First-principles data

## AlIn5N6 in P3m1
PBE results
lattice constant a: 3.497 Å
lattice constant c: 17.08 Å
density: 6.288 g/cm³
mean distance to the nearest neighbour: 2.104 Å
shortest distance from Al to its first shell of neighbours: 1.883 Å
longest distance from Al to its first shell of neighbours: 2.081 Å

## B2 MgAg in Pm-3m
SevenNet-l3i5 (machine-learned potential) results
shear modulus (Hill average): 13.23 GPa
Young's modulus (Hill average): 37.07 GPa
elastic constant C11: 69.66 GPa
elastic constant C12: 59.03 GPa
elastic constant C44: 23.94 GPa
Poisson's ratio (Hill average): 0.401
measured: C11 = 85.35 GPa (beta', single crystal, 200 K), C12 = 56.35 GPa (beta', single crystal, 300 K), C44 = 47.55 GPa (beta', single crystal, 300 K)

## GeSi5C5Sn in Cm, +1.2% shear strain between [100] and [010]
PBEsol results
mean distance to the nearest neighbour: 1.961 Å
shortest distance from C to its first shell of neighbours: 1.881 Å
longest distance from C to its first shell of neighbours: 2.215 Å

## W3TaSi8 in I4/mmm
PBE results
bulk modulus: 208 GPa

## β-Li3PO4
r2SCAN results
theoretical smallest direct gap: 6.734 eV
measured: Li3PO4 (γ, Pnma): band gap = 8.0 eV (single crystal)

## In2ZnSiO6 in I4/m
HSE06 results
theoretical band gap: 2.31 eV

## MgGeO3 in C2/m, (001)-plane biaxial strain: +2%, cell clamped out of plane
rigid-ion Morse (force field) results
energy relative to the unstrained cell: 8.129 meV/atom
mean in-plane stress, positive in tension: 5.606 GPa

## In4AgPt in P4/mmm
SevenNet-l3i5 (machine-learned potential) results
volume: 24.4 Å³/atom

## isoferroplatinum (FePt3)
PBEsol results
volume: 14.3 Å³/atom
measured: volume = 14.42 Å³/atom (diffraction)

## Ru3VHf2As3 in Ima2
PBE results
magnetic moment: 0.16 μB/atom

## L12 ScAl3 in Pm-3m
LDA results
volume: 16.4 Å³/atom

## InPS2Te2 in C2
PBE+D3(BJ) results
lattice constant a: 8.575 Å
lattice constant c: 5.727 Å
density: 4.394 g/cm³
mean distance to the nearest neighbour: 2.307 Å
β of the conventional cell: 131.3 °
shortest distance from Te to its first shell of neighbours: 2.515 Å

## NiPtGe2 in Pmn21, uniaxial strain ∥ [001]: +3%
SCAN results
density of states at the Fermi level: 0.366 states/eV per atom

## Ge4N4OS in Cm, biaxially strained by -2% in the (001) plane
LDA results
remark: doubtful
hole mass (harmonic mean over directions): 2.268 m_e

## MoZrS4, isolated sheet, strained +2% along both in-plane axes
PBEsol results
theoretical band gap: 0.00 eV

## Al2InP2As in P3m1
PBE results
volume: 23.5 Å³/atom

## Nb3Hf3CN5 in P3m1
PBE results
volume: 11.3 Å³/atom

## ordered WSe1.5Te0.5, isolated sheet
PBE results
mean distance to the nearest neighbour: 2.580 Å
height between the outermost atoms: 3.571 Å
lattice constant a: 3.380 Å
lattice constant b: 5.841 Å
mean distance from the W site to its 6 nearest neighbours: 2.599 Å

## HfMnLa2O6 in P4/mmm
MACE-MPA-0 (machine-learned potential) results
volume: 13.6 Å³/atom

## CsCl-type LiHg in Pm-3m
r2SCAN results
volume: 18.3 Å³/atom
measured: volume = 17.76 Å³/atom (diffraction)

## NbCs3O8 in I-42m
r2SCAN results
remark: doubtful: it includes the strain energy of another functional's geometry
formation energy: -1.52 eV/atom

## LiSbSe2, isolated sheet, strained +2% along both in-plane axes
LDA results
lowest optical phonon at the zone centre (negative if imaginary): -55.89 cm⁻¹

## HfTaB2 in P4/mmm
TPSS results
theoretical band gap: 0.00 eV

## CuAu-ordered GaAs0.5Sb0.5 in P-4m2
PET-OMAD-S+D3(BJ) (machine-learned potential) results
shear modulus (Hill average): 33.96 GPa
Young's modulus (Hill average): 86.13 GPa
elastic constant C11: 112.0 GPa
elastic constant C12: 25.93 GPa
elastic constant C13: 47.60 GPa
elastic constant C33: 90.78 GPa